Computed values

Task: estimate the PBEsol+DMFT result for ZrNiF6 (space group R-3).
Answer: highest long-lived on-site d-electron moment in the paramagnetic (PM) phase 1.926 Bohr magnetons and largest instantaneous d-shell magnetic moment 1.946 Bohr magnetons

Task: estimate the GGA-PBEsol result for B3 BeS.
Answer: atomic volume 14 Å3/atom

Task: estimate the r²SCAN result for YPb (space group Cmcm) (remark: without LO-TO splitting).
Answer: highest phonon wavenumber at q = 0 (without LO–TO splitting) 153 cm-1

Task: estimate the HSE06 result for MgCs2H4 (space group I4/mmm) (+1.6% uniaxial deformation along [100], cell otherwise fixed).
Answer: mean nearest-neighbour distance 2.319 Å, minimum first-shell coordination distance d_min of Mg 1.941 Å and distance from Mg to its farthest first-shell neighbor 2.185 Å

Q: What does GGA-PBEsol give for AlZn2Y3Mg3 (space group P-62m)?
A: The formation enthalpy is -0.3 eV/atom.

Task: estimate the HSE06 result for ordered Mg0.6Zn0.4O (space group C2/m) (under biaxial strain of -1.5% in the (010) plane) (remark: without LO-TO splitting).
Answer: highest phonon wavenumber at q = 0 (without LO–TO splitting) 594 cm-1

Task: estimate the vdW-DF3-opt1 result for NiIrSr (space group Imma).
Answer: atomic volume 17 Å3/atom

Task: estimate the r²SCAN result for Fr2Au6Se3S (space group Cm).
Answer: K_0 12 GPa

Task: estimate the AM05+SOC result for Mn3Si (space group Fm-3m) (-1.2% uniaxial strain along [001]) (remark: doubtful).
Answer: total magnetic moment per atom 0.3 μB/atom

Q: What does PET-MAD-S 1.6+D3(BJ) (machine-learned potential) give for Ga3P2As (space group P63mc)?
A: The atomic volume is 21 Å3/atom.

Q: What does HSE06 give for YAgS2 (space group P2/m)?
A: The calculated bandgap energy is 3.0 eV.

Q: What does PBEsol+D3(BJ) give for ZnHg2MgS4 (space group R3m)?
A: The orientationally averaged effective hole mass (harmonic average) is 0.245 mₑ.

Task: estimate the AM05 result for Cd3Mg2SeTe4 (space group I-4m2).
Answer: atomic volume 33 Å3/atom

Q: What does HSE06 give for TaZr2C3 (space group P4/nmm)?
A: The density of states N(E) averaged over approximately E_F ± 0.4 eV is 0.185 states/eV per atom.

Q: What does rVV10 give for Al2TeSBr2 (space group P-1) (remark: doubtful)?
A: The CBM effective mass is 0.50 mₑ.

Task: estimate the r2SCAN-L result for ordered MgS0.2Se0.8 (space group Immm).
Answer: atomic volume 20 Å3/atom

Task: estimate the HSE06 result for InAsO4 (space group I41/a) (remark: doubtful: two programs disagree under PBEsol).
Answer: calculated bandgap energy 3.5 eV

Task: estimate the GAM result for ZnHg2CdTeS3 (space group Amm2) (+4.5% [010]/[001] shear strain).
Answer: elastic strain energy 4.562 meV per atom and shear stress τ 1.130 GPa

Task: estimate the HSE06+BSE result for BN (space group Fmm2).
Answer: binding energy of the first direct exciton 0.753 eV, lowest optically allowed excitonic transition energy 5.050 eV and refractive index at 589 nm including excitonic effects 2.196
When BN (hexagonal, P63/mmc) is measured, the exciton binding energy is 130 meV. When BN (phase not stated) is measured, the refractive index is 2.117 (at 589 nm, cation coordination 4, mean if anisotropic).

Task: estimate the HSE06 result for NiCo5Pt2Ge4 (space group Fmm2) (remark: doubtful: the cell isn't fully relaxed).
Answer: density of states N(E) averaged over approximately E_F ± 0.4 eV 0.292 states/eV per atom, spin polarization near E_F -2.06 %, maximum site-projected spin moment 1.949 Bohr magnetons and ΔH_mix relative to PtNi3Ge2 (P4mm) and PtCo3Ge2 (P4mm) -10.24 meV per atom

Task: estimate the Stillinger-Weber (force field) result for CdZn3Hg2S5Se (space group Cm) (+1.2% biaxial strain in the (001) plane).
Answer: elastic strain energy 2.479 meV per atom and ⟨σ_∥⟩ (tension positive) 1.448 GPa

Q: What does PET-OMat-S (machine-learned potential) give for VIr (space group Pm-3m)?
A: The atomic volume is 14 Å3/atom.
In experiments on VIr (P4/mmm), the volume is 14.00 Å³/atom (diffraction).

Task: estimate the r2SCAN+D3(BJ) result for Sn2S2SeTe (space group P3m1) (+0.5% strain applied along the [1-100] axis).
Answer: cell length a 3.815 Å, c-axis lattice parameter 12.42 Å, ρ_calc 5.411 g/cm³, mean nearest-neighbour distance 2.675 Å, minimum first-shell coordination distance d_min of Sn 2.612 Å and distance from Sn to its farthest first-shell neighbor 2.895 Å

Task: estimate the r²SCAN result for MgCd2S3 (space group P3m1).
Answer: lowest Γ-point phonon frequency excluding acoustic modes (imaginary reported as negative) 28.30 cm-1, ε_∞ (isotropic average) 4.799 and n_avg (long-wavelength limit, mean over directions) 2.191